La2 O9 U2 [P-3m1] by the learned potential PET-OMATPES, at its own relaxed structure and not DFT's → volume in a learned potential, at its own relaxed structure 13.91 Å³ per atom, formation energy in a learned potential, at its own relaxed structures -3.530 eV per atom, energy above rivals in a learned potential, at its own relaxed structures 32 meV per atom
B3 Fe1 W1 [Cmcm] by the learned potential PET-OMATPES, at its own relaxed structure and not DFT's → volume in a learned potential, at its own relaxed structure 9.02 Å³ per atom, formation energy in a learned potential, at its own relaxed structures -0.114 eV per atom, energy above rivals in a learned potential, at its own relaxed structures 198 meV per atom
Al1 B1 O4 Zn1 [I-4] by the learned potential PET-MAD, at its own relaxed structure and not DFT's → volume in a learned potential, at its own relaxed structure 10.10 Å³ per atom, formation energy in a learned potential, at its own relaxed structures -2.591 eV per atom, energy above rivals in a learned potential, at its own relaxed structures 47 meV per atom
Ca6 Ni8 Zn15 [Fm-3m] by the learned potential PET-OMATPES, at its own relaxed structure and not DFT's → volume in a learned potential, at its own relaxed structure 16.22 Å³ per atom, formation energy in a learned potential, at its own relaxed structures -0.253 eV per atom, energy above rivals in a learned potential, at its own relaxed structures 54 meV per atom
KBiF6 [C2/c] by the learned potential PET-MAD, at its own relaxed structure and not DFT's → volume in a learned potential, at its own relaxed structure 19.80 Å³ per atom, formation energy in a learned potential, at its own relaxed structures -2.371 eV per atom, energy above rivals in a learned potential, at its own relaxed structures 23 meV per atom; vs observed: KBiF6 (P-4c2): volume 17.33 Å³/atom (diffraction)
Ge3 Hf2 Ta2 Te2 [P6_3/mmc] by the learned potential PET-MAD, at its own relaxed structure and not DFT's → volume in a learned potential, at its own relaxed structure 22.43 Å³ per atom, formation energy in a learned potential, at its own relaxed structures -0.525 eV per atom, energy above rivals in a learned potential, at its own relaxed structures 146 meV per atom
Pb2CuMoO6 [C2/m] by the learned potential PET-MAD, at its own relaxed structure and not DFT's → volume in a learned potential, at its own relaxed structure 16.02 Å³ per atom, formation energy in a learned potential, at its own relaxed structures -1.496 eV per atom, energy above rivals in a learned potential, at its own relaxed structures 86 meV per atom
C3 Cu1 N3 Ni1 Rb1 [Cm] by the learned potential PET-OMATPES, at its own relaxed structure and not DFT's → volume in a learned potential, at its own relaxed structure 17.17 Å³ per atom, formation energy in a learned potential, at its own relaxed structures 0.106 eV per atom, energy above rivals in a learned potential, at its own relaxed structures 277 meV per atom
As3 La2 Sb2 U1 [P4/nmm] by the learned potential PET-OMATPES, at its own relaxed structure and not DFT's → volume in a learned potential, at its own relaxed structure 27.67 Å³ per atom, formation energy in a learned potential, at its own relaxed structures -1.119 eV per atom, energy above rivals in a learned potential, at its own relaxed structures 104 meV per atom
F2 N1 U1 [Cmcm] by the learned potential PET-OMATPES, at its own relaxed structure and not DFT's → volume in a learned potential, at its own relaxed structure 13.14 Å³ per atom, formation energy in a learned potential, at its own relaxed structures -3.048 eV per atom, energy above rivals in a learned potential, at its own relaxed structures 17 meV per atom
Al2 Mn2 Pt1 [I4/mmm] by the learned potential PET-OMATPES, at its own relaxed structure and not DFT's → volume in a learned potential, at its own relaxed structure 14.57 Å³ per atom, formation energy in a learned potential, at its own relaxed structures -0.572 eV per atom, energy above rivals in a learned potential, at its own relaxed structures 119 meV per atom
Hf3 Os3 Ti2 [P6_3/mcm] by the learned potential PET-MAD, at its own relaxed structure and not DFT's → volume in a learned potential, at its own relaxed structure 17.25 Å³ per atom, formation energy in a learned potential, at its own relaxed structures -0.539 eV per atom, energy above rivals in a learned potential, at its own relaxed structures 81 meV per atom
As2 Cs3 Mn1 [Ibam] by the learned potential PET-OMATPES, at its own relaxed structure and not DFT's → volume in a learned potential, at its own relaxed structure 39.12 Å³ per atom, formation energy in a learned potential, at its own relaxed structures -0.520 eV per atom, energy above rivals in a learned potential, at its own relaxed structures 24 meV per atom
MnV2O7 [C2] by the learned potential PET-OMATPES, at its own relaxed structure and not DFT's → volume in a learned potential, at its own relaxed structure 12.40 Å³ per atom, formation energy in a learned potential, at its own relaxed structures -2.254 eV per atom, energy above rivals in a learned potential, at its own relaxed structures 16 meV per atom
H2 Mn1 O4 Sc1 [Fdd2] by the learned potential PET-OMATPES, at its own relaxed structure and not DFT's → volume in a learned potential, at its own relaxed structure 8.89 Å³ per atom, formation energy in a learned potential, at its own relaxed structures -2.225 eV per atom, energy above rivals in a learned potential, at its own relaxed structures 32 meV per atom
Pt6 Si7 Zr16 [Fm-3m] by the learned potential PET-MAD, at its own relaxed structure and not DFT's → volume in a learned potential, at its own relaxed structure 19.80 Å³ per atom, formation energy in a learned potential, at its own relaxed structures -0.669 eV per atom, energy above rivals in a learned potential, at its own relaxed structures 387 meV per atom
K1 Ru1 S2 [C2/c] by the learned potential PET-MAD, at its own relaxed structure and not DFT's → volume in a learned potential, at its own relaxed structure 24.43 Å³ per atom, formation energy in a learned potential, at its own relaxed structures -0.794 eV per atom, energy above rivals in a learned potential, at its own relaxed structures 75 meV per atom
B6 Ni12 Pd8 U3 [Fm-3m] by the learned potential PET-OMATPES, at its own relaxed structure and not DFT's → volume in a learned potential, at its own relaxed structure 12.18 Å³ per atom, formation energy in a learned potential, at its own relaxed structures -0.273 eV per atom, energy above rivals in a learned potential, at its own relaxed structures 169 meV per atom
Bi1 Pd1 [I4_1/a] by the learned potential PET-MAD, at its own relaxed structure and not DFT's → volume in a learned potential, at its own relaxed structure 21.47 Å³ per atom, formation energy in a learned potential, at its own relaxed structures -0.209 eV per atom, energy above rivals in a learned potential, at its own relaxed structures 94 meV per atom; vs observed: Bi1 Pd1 (P63/mmc): volume 22.04 Å³/atom (diffraction)
NbNi2Be3 [P6/mmm] by the learned potential PET-OMATPES, at its own relaxed structure and not DFT's → volume in a learned potential, at its own relaxed structure 10.56 Å³ per atom, formation energy in a learned potential, at its own relaxed structures -0.348 eV per atom, energy above rivals in a learned potential, at its own relaxed structures 56 meV per atom
Mg1 O4 Sr1 Ti1 [Pnma] by the learned potential PET-MAD, at its own relaxed structure and not DFT's → volume in a learned potential, at its own relaxed structure 12.59 Å³ per atom, formation energy in a learned potential, at its own relaxed structures -3.142 eV per atom, energy above rivals in a learned potential, at its own relaxed structures 193 meV per atom
Bi2 Cl13 Mn2 Tl3 [P1] by the learned potential PET-OMATPES, at its own relaxed structure and not DFT's → volume in a learned potential, at its own relaxed structure 33.53 Å³ per atom, formation energy in a learned potential, at its own relaxed structures -1.320 eV per atom, energy above rivals in a learned potential, at its own relaxed structures 27 meV per atom
Al8 Fe2 V2 Zr7 [Amm2] by the learned potential PET-OMATPES, at its own relaxed structure and not DFT's → volume in a learned potential, at its own relaxed structure 17.54 Å³ per atom, formation energy in a learned potential, at its own relaxed structures -0.397 eV per atom, energy above rivals in a learned potential, at its own relaxed structures 66 meV per atom
Rh2TiRuTe6 [P-31c] by the learned potential PET-MAD, at its own relaxed structure and not DFT's → volume in a learned potential, at its own relaxed structure 23.81 Å³ per atom, formation energy in a learned potential, at its own relaxed structures -0.535 eV per atom, energy above rivals in a learned potential, at its own relaxed structures 18 meV per atom
C1 Ca2 Fe2 Ga2 [C2/m] by the learned potential PET-OMATPES, at its own relaxed structure and not DFT's → volume in a learned potential, at its own relaxed structure 17.32 Å³ per atom, formation energy in a learned potential, at its own relaxed structures -0.165 eV per atom, energy above rivals in a learned potential, at its own relaxed structures 174 meV per atom
Mg1 Se3 Zr1 [R-3] by the learned potential PET-MAD, at its own relaxed structure and not DFT's → volume in a learned potential, at its own relaxed structure 24.18 Å³ per atom, formation energy in a learned potential, at its own relaxed structures -1.483 eV per atom, energy above rivals in a learned potential, at its own relaxed structures 52 meV per atom
K1 La1 Mg1 Sb2 [P2_1/m] by the learned potential PET-MAD, at its own relaxed structure and not DFT's → volume in a learned potential, at its own relaxed structure 35.74 Å³ per atom, formation energy in a learned potential, at its own relaxed structures -0.928 eV per atom, energy above rivals in a learned potential, at its own relaxed structures 133 meV per atom
B1 Ge3 Hf2 Ti3 [P6_3/mcm] by the learned potential PET-MAD, at its own relaxed structure and not DFT's → volume in a learned potential, at its own relaxed structure 15.89 Å³ per atom, formation energy in a learned potential, at its own relaxed structures -0.726 eV per atom, energy above rivals in a learned potential, at its own relaxed structures 123 meV per atom
Ba2 Bi1 [Fm-3m] by the learned potential PET-MAD, at its own relaxed structure and not DFT's → volume in a learned potential, at its own relaxed structure 48.51 Å³ per atom, formation energy in a learned potential, at its own relaxed structures -0.926 eV per atom, energy above rivals in a learned potential, at its own relaxed structures 103 meV per atom
Ag1 Cr1 F6 Pd1 [R3] by the learned potential PET-OMATPES, at its own relaxed structure and not DFT's → volume in a learned potential, at its own relaxed structure 13.87 Å³ per atom, formation energy in a learned potential, at its own relaxed structures -2.094 eV per atom, energy above rivals in a learned potential, at its own relaxed structures 36 meV per atom
Al3 Cd2 Rh2 Sc5 [F-43m] by the learned potential PET-MAD, at its own relaxed structure and not DFT's → volume in a learned potential, at its own relaxed structure 20.59 Å³ per atom, formation energy in a learned potential, at its own relaxed structures -0.512 eV per atom, energy above rivals in a learned potential, at its own relaxed structures 197 meV per atom
Cu5 Lu2 S10 Sc3 [P1] by the learned potential PET-MAD, at its own relaxed structure and not DFT's → volume in a learned potential, at its own relaxed structure 18.91 Å³ per atom, formation energy in a learned potential, at its own relaxed structures -1.496 eV per atom, energy above rivals in a learned potential, at its own relaxed structures 29 meV per atom